Simulation summary

Within RPBE, CsCl-type ScIr is found to have an a of 3.252 Å. Experiment gives it a = 3.206 Å (diffraction). Within GGA-PBE, MnWO4 (space group P2/c) is found to have a formation energy per atom of -2.0 eV/atom. When it is measured, the formation enthalpy is -312 kcal/mol (huebnerite, 298 K). Within r2SCANh, chromic oxide (space group R-3c) is found to have a G (polycrystalline average) of 126 GPa, an E_iso of 322 GPa, a Poisson's ratio of a randomly oriented polycrystal of 0.279, an elastic constant C11 of 387 GPa, an elastic constant C12 of 159 GPa and an elastic constant C13 of 180 GPa. Experimentally, it has a shear modulus of 123.2 GPa (eskolaite, single crystal, 298 K, isotropic average), a Young's modulus of 314 GPa (experimental value quoted through Pina et al.), a Poisson's ratio of 0.276 (α-Al2O3 type (trigonal), single crystal, 293 K, Hill average, ultrasonic pulse), a C11 of 374 GPa (single crystal), a C12 of 148 GPa (eskolaite, 298 K) and a C13 of 175 GPa (single crystal). yttrium orthoaluminate (space group Pnma) was studied in HSEsol, where its elastic constant C33 equals 401 GPa, its elastic constant C44 equals 151 GPa and its elastic constant C66 equals 176 GPa. Within LAK, Gd(NO3)(OH)2 (space group P2_1) (geometry: r2SCAN-rVV10) is found to have a calculated smallest direct band-gap energy E_g,dir of 4.21 eV. Within PBE0, diamond cubic silicon (remark: of the electrons alone, at long wavelengths) is found to have a refractive index of 3.31 and a double refraction of 0.000. In experiments on it, the refractive index is 3.49 (median index). Within BEEF-vdW, Bi12GeO20 (space group I23) is found to have an atomic volume of 17 Å³/atom. Experiment gives Bi12GeO20 (I23) a volume of 15.82 Å³/atom (diffraction). antimony arsenide (space group R3m) was studied in HSE06, corrected for spin-orbit coupling, where its calculated electronic band gap equals 0.0 eV. Experimentally, SbAs (R3m) has a band gap of 0 eV (metallic, no gap). Within DFT-LDA, CrS (space group C2/c) is found to have an atomic volume of 12 Å³/atom. Experimentally, CrS (P63/mmc) has a volume of 14.81 Å³/atom (diffraction). Within rVV10, DyNiSb (space group F-43m) is found to have an a of 6.400 Å. Experiment gives DyNiSb (F-43m) a = 6.308 Å (diffraction). Within optB88-vdW, Nd3Te4 (space group I-43d) (remark: 4f moments left out) is found to have a net spin moment of 0.0 μ_B/atom. Within r2SCAN meta-GGA, Rb(H2SeO3)(HSeO3) (space group P2_12_12_1) is found to have a formation energy per atom of -1.1 eV/atom. Within GGA-PBEsol, dicalcium cuprate (space group Immm) is found to have a formation energy per atom of -2.3 eV/atom. Within DFT-LDA, Ti2SnC MAX phase (space group P63/mmc) is found to have a G (polycrystalline average) of 106 GPa, an E_iso of 260 GPa, a Poisson's ratio of a randomly oriented polycrystal of 0.226, an elastic constant C11 of 296 GPa, an elastic constant C12 of 94.1 GPa and an elastic constant C13 of 87.5 GPa. Experimentally, it has a shear modulus of 83.9 GPa, a Young's modulus of 207.4 GPa and a Poisson's ratio of 0.24. rocksalt magnesium sulphide (space group Fm-3m) was studied in r2SCAN meta-GGA, where its G (polycrystalline average) equals 57.5 GPa, its E_iso equals 139 GPa, its Poisson's ratio of a randomly oriented polycrystal equals 0.209, its elastic constant C11 equals 151 GPa, its elastic constant C12 equals 44.0 GPa and its elastic constant C13 equals 44.0 GPa. Within HSE06 hybrid DFT, seligmannite PbCuAsS3 is found to have an a of 7.641 Å, a unit-cell edge length b of 8.186 Å and a unit-cell parameter c of 9.028 Å. When it is measured, a = 7.636, b = 8.081, c = 8.747 Å (diffraction, on the paper's own axes).